Within PBE+SOC, orthorhombic TiTaGe2Si2 (space group F222, No. 22) (+3% shear deformation between [010] and [001]) is found to have a density of states within about 0.2 eV of the Fermi level of 0.289 states/eV per atom.
monoclinic InGaO3 (space group C2/m, No. 12) was studied in GGA-PBEsol (remark: doubtful), where its hole mass (harmonic mean over directions) equals 0.628 m_e.
monoclinic OsFe3B4 (space group Pm, No. 6) (biaxial ε∥ = +2%, (001) plane) was studied in PET-OMat-S (machine-learned potential), where its energy relative to the unstrained cell equals 7.168 meV/atom and its mean in-plane stress, positive in tension equals 6.616 GPa.
When CdZn3O4 (alloy, P63mc) is measured, the band gap is 2.46 eV (film, near-band-edge luminescence). Within GGA-PBE, CdZn3O4 (space group Cm) (+2.25% biaxial strain in the (001) plane) is found to have a calculated band gap of 0.26 eV.
Within SevenNet-l3i5 (machine-learned potential), monoclinic Nb2WCN2 (space group Cm, No. 8) is found to have a formation energy of -0.59 eV per atom.
Within HSE06 hybrid DFT, monoclinic Li4MnCo3O8 (space group P2/m, No. 10) is found to have a net magnetic moment of 0.38 μB per atom.
Within WC, tetragonal Tl2CdGeTe4 (space group I-42m, No. 121) is found to have a calculated band gap of 0.30 eV.
orthorhombic Mo2RuCuAl8 (space group Pmm2, No. 25) was studied in PET-OMAD-S (machine-learned potential), where its lowest optical phonon at the zone centre (negative if imaginary) equals 38.89 cm⁻¹.